Simulation summary

| Formula | Symmetry | Case | Theory | Remark | Result | experiment |
|---|---|---|---|---|---|---|
| LuAlO3 | R3m | - | PBEsol | - | single-crystal elastic constant C33 303.0 GPa; single-crystal elastic constant C44 120.5 GPa; Voigt-Reuss-Hill Poisson ratio ν_VRH 0.305; polycrystalline longitudinal elastic wave velocity vl 6.451 km s⁻¹; aggregate shear-wave velocity VS 3.414 km s⁻¹; Debye characteristic temperature from elastic data 506.0 K | - |
| HfPtS4 | P2/m | -2.4% biaxial strain in the (100) plane | r2SCAN+rVV10 | - | calculated direct band gap 1.109 eV | - |
| NiAs-type MoN | P63/mmc | - | PBEsol | - | density of states within about 0.2 eV of the Fermi energy 0.465 states/eV per atom; ⟨vF⟩ 7.106 10⁵ m/s | - |
| In2Ga2NAs3 | Pm | +0.5% biaxial strain in the (100) plane | PBEsol | - | strain energy 0.445 meV/atom; average in-plane stress (tensile positive) 0.708 GPa | - |
| SiO2 | P6222 | - | PBEsol | - | cell length a 5.083 Å; lattice constant c 5.563 Å; density 2.405 g cm⁻³; mean nearest-neighbour distance 1.616 Å | a = 5.01, c = 5.47 Å (high quartz (hexagonal), high-temperature form), density = 2.53 g/cm³ (β-quartz) |
| rhombohedral Al4C3 | - | - | PET-OMat-S (machine-learned potential) | - | formation energy -0.15 eV/atom | formation enthalpy = -0.309 eV/atom (298 K) |
| Ga3AlAs4 | I-42m | +3% uniaxial strain along [100], other dimensions held | PBEsol | without LO-TO splitting | top zone-centre optical mode 339 cm^-1 | - |
| Pb | Fm-3m | 2 GPa | PBEsol | - | density of states within about 0.2 eV of the Fermi energy 0.478 states/eV per atom; ⟨vF⟩ 14.68 10⁵ m/s; Drude plasma energy ħω_p averaged over directions 9.797 eV; product of resistivity and electron mean free path, averaged over directions 7.708 10⁻¹⁶ Ω m² | Pb (Fm-3m) at ambient pressure: plasma energy = 7.36 eV (Drude fit by eye to infrared optical constants) |
| GeSb2SeTe3 | R3m | -2.25% uniaxial strain along [11-20], other dimensions held | optB88-vdW | - | strain energy 3.947 meV/atom; uniaxial normal stress (compression negative) -1.833 GPa | - |
| Ga6PAs5 | P3m1 | - | r²SCAN | - | me* 0.07 m₀ | - |
| GaAlPSb | Pmm2 | - | PBE | doubtful: the gap is so narrow that the bands may be inverted | directionally averaged hole effective mass (harmonic mean) 0.144 m₀ | - |
| hafnium zirconium niobium nitride (Hf3ZrNb2N6) | P3m1 | +2.4% (0001) biaxial strain, out-of-plane dimension fixed | r²SCAN | - | mean nearest-neighbour distance 2.261 Å; shortest Hf–neighbor distance in the first coordination shell 2.227 Å; longest Hf bond length in the first coordination shell 2.318 Å | - |
| TiTaGe2 | Pmm2 | +2% biaxial strain in the (100) plane | PBEsol | doubtful | strain energy 8.844 meV/atom | - |
| calcium silver germanide (CaAgGe) | P-62m | +1% isotropic strain within the (0001) plane | vdW-DF-C09 | - | V/N 21.1 Å^3/atom | - |
| strontium hafnium tin oxide (Sr3Hf2SnO9) | P4/mmm | - | r²SCAN | - | density 7.124 g cm⁻³; mean nearest-neighbour distance 2.210 Å; cell length a 4.099 Å; lattice constant c 12.24 Å; mean bond length between the Sn site and its 6 nearest neighbours 2.041 Å | - |
| LiNbO3-type LiTaO3 | - | under uniaxial strain of -2% in the [11-20] direction | PET-MAD-S 1.6 (machine-learned potential) | - | V/N 10.3 Å^3/atom | unstrained LiTaO3 (R3c): volume = 10.56 Å³/atom (diffraction) |